Simulation summary

Compound  Space group  measured  Theory  Remark  Result
trinickel silicide  #221  formation enthalpy -35.5 kcal/mol (298 K)  rev-vdW-DF2  -  E$_{f}$ -0.45 eV per atom
β-zirconium monosilicide  #63  ZrSi (phase not stated): formation enthalpy -155 kJ/mol (298 K)  r²SCAN+rVV10//rev-vdW-DF2  -  E$_{f}$ -1.01 eV per atom
delta′-niobium mononitride  #194  NbN (phase not stated): formation enthalpy -236.4 kJ/mol (298.15 K)  optB88-vdW//rev-vdW-DF2  not checked against measurements  E$_{f}$ -1.30 eV per atom
iridium(III) iodide  #70  -  RPBE//rev-vdW-DF2  not checked against measurements  E$_{f}$ (from solid Ir and I₂ gas) -0.11 eV per atom
IrAl  Pm-3m  formation enthalpy -185 kJ/mol (give or take 0.018, by direct synthesis calorimetry)  RPBE on rescaled r²SCAN geometries  -  E$_{f}$ -0.94 eV per atom
L10 PdZn  #123  -  optB88-vdW//rev-vdW-DF2  not checked against measurements; counts from a falsely ferromagnetic state of an element  E$_{f}$ -0.56 eV per atom
Rh$_{3}$Si$_{4}$  #62  -  RPBE//rev-vdW-DF2  -  E$_{f}$ -0.69 eV per atom
TaN  P-6m2  TaN (hexagonal): formation enthalpy -251 kJ/mol, or -1.3 eV/atom (298 K)  optB86b-vdW on r²SCAN geometries  -  E$_{f}$ -1.33 eV per atom
C40 tantalum disilicide  #181  formation enthalpy -119.3 kJ/mol (298 K)  rev-vdW-DF2 in VASP  -  E$_{f}$ -0.46 eV per atom
high-temperature V3O5  C2/c  V3O5 (P2/c): formation enthalpy -1933 kJ/mol (298 K)  RPBE//rev-vdW-DF2  not checked against measurements; open d shells are described poorly without a U  E$_{f}$ -2.15 eV per atom
titanium mononitride  #225  formation enthalpy -338 kJ/mol (cubic, 298 K)  r²SCAN+rVV10 on rescaled r²SCAN geometries  -  E$_{f}$ -2.02 eV per atom
HfBr4  C2/c  -  optB88-vdW//rev-vdW-DF2  not checked against measurements; has imaginary modes  E$_{f}$ (from solid Hf and Br₂ gas) -1.73 eV per atom
cubic titanium tetrabromide  -  -  rev-vdW-DF2  not checked against measurements  E$_{f}$ (from solid Ti and Br₂ gas) -1.45 eV per atom
Ta$_{3}$B$_{2}$  #127  -  rev-vdW-DF2  not checked against measurements  E$_{f}$ -0.68 eV per atom
Zr$_{3}$O  #167  -  optB88-vdW//rev-vdW-DF2  not checked against measurements  E$_{f}$ -1.51 eV per atom
Ru$_{4}$Si$_{3}$  #62  -  RPBE//rev-vdW-DF2  -  E$_{f}$ -0.52 eV per atom
Hf$_{3}$P  #86  -  optB88-vdW//rev-vdW-DF2  not checked against measurements  E$_{f}$ (from solid Hf and black phosphorus) -0.78 eV per atom
tetragonal titanium dihydride  -  formation enthalpy -144.3 kJ/mol (298.15 K)  RPBE//rev-vdW-DF2  not checked against measurements  E$_{f}$ -0.40 eV per atom
niobium monocarbide  #225  formation enthalpy -33 kcal/mol (NaCl type, 298 K)  PBEsol on rescaled r²SCAN geometries  -  E$_{f}$ -0.64 eV per atom
VP4  C2/c  -  r²SCAN+rVV10//rev-vdW-DF2  not checked against measurements  E$_{f}$ (from solid V and black phosphorus) -0.44 eV per atom
Nb2F5  Im-3m  -  optB88-vdW//rev-vdW-DF2  not checked against measurements; has imaginary modes; open d shells are described poorly without a U  E$_{f}$ -2.94 eV per atom
Ni$_{2}$H  #164  NiH0.5 (alloy): formation enthalpy -2.2 kJ/mol, or -0.0152 eV/atom (298 K, calorimetry)  r²SCAN+rVV10//rev-vdW-DF2  not checked against measurements  E$_{f}$ 0.03 eV per atom
Pt6Si5  P21/m  -  rev-vdW-DF2  -  E$_{f}$ -0.65 eV per atom
Ta$_{4}$N$_{5}$  #87  -  PBEsol on r²SCAN geometries  -  E$_{f}$ -1.26 eV per atom
Mo$_{5}$Al$_{22}$  #43  -  rev-vdW-DF2  -  E$_{f}$ -0.25 eV per atom
D022 titanium trialuminide  #139  formation enthalpy -34 kcal/mol  r²SCAN+rVV10//rev-vdW-DF2 in VASP  -  E$_{f}$ -0.44 eV per atom
fluorite-type cobalt disilicide  #225  formation enthalpy -23.6 kcal/mol (CaF2 type, 298 K)  r²SCAN+rVV10//rev-vdW-DF2 in VASP  -  E$_{f}$ -0.42 eV per atom
scandium(III) chloride  #148  formation enthalpy -925.1 kJ/mol (298 K)  optB88-vdW//rev-vdW-DF2  not checked against measurements; has imaginary modes  E$_{f}$ -2.41 eV per atom
NiAl  Pm-3m  formation enthalpy -117.6 kJ/mol (298 K)  RPBE on r²SCAN geometries  -  E$_{f}$ -0.64 eV per atom
Pd$_{5}$B$_{2}$  #15  formation enthalpy -179.3 kJ/mol (Mn5C2 type)  r²SCAN+rVV10//rev-vdW-DF2  not checked against measurements; counts from a falsely ferromagnetic state of an element  E$_{f}$ -0.27 eV per atom
Nb$_{2}$B$_{3}$  #63  -  r²SCAN+rVV10//rev-vdW-DF2  not checked against measurements  E$_{f}$ -0.83 eV per atom
rock-salt VN  Fm-3m  formation enthalpy -217 kJ/mol (298 K)  rev-vdW-DF2  not checked against measurements; has imaginary modes  E$_{f}$ -1.15 eV per atom